| compound | symmetry | case | lab value | functional | calculated band gap E_g [eV] |
|---|---|---|---|---|---|
| ordered LiTa₀.₅Nb₀.₅O₃ | No. 38 | at 5 GPa | - | PBE0@PBE | 6.1 |
| AgLaTa₂O₇ | No. 123 | - | - | mBJ | 3.3 |
| Na₂HCl | No. 166 | - | - | GW (G0W0@PBE) | 6.5 |
| CdIn₂SnO₆ | No. 187 | on the lattice of CdIn2GeO6 | - | optB88-vdW | 0.0 |
| zincblende aluminum phosphide | No. 216 | - | band gap = 2.45 eV (300 K, indirect) | r2SCAN+D3(BJ) | 1.9 |
| ZrSSe | - | sheet | - | revPBE | 0.6 |
| RuPt₂NiSi₂ | No. 166 | on the lattice of CoPt2NiSi2 | - | DFT-LDA | 0.0 |
| ordered NiSe₀.₅S₀.₅ | No. 187 | +1% uniaxial strain along [1-100] | - | DFT (PBE) | 0.0 |
| SbBP₂ | No. 115 | - | - | DFT (PBEsol) | 0.0 |
| Ba3In2O6 | I4/mmm | -0.8% biaxial strain in the (100) plane | unstrained Ba3In2O6 (tetragonal, I4/mmm): band gap = 2.8 eV (powder) | PBEsol0 | 3.0 |
| 1T-SnSe2 | P-3m1 | - | band gap = 1.0 eV (n-type) | PBEsol0 | 1.5 |
| Ba₂BiNbO₆ | No. 38 | - | Ba2BiNbO6 (double perovskite, R-3): band gap = 2.8 eV (film, 300 K, UV-vis-NIR absorption) | HSE06@PBE | 1.8 |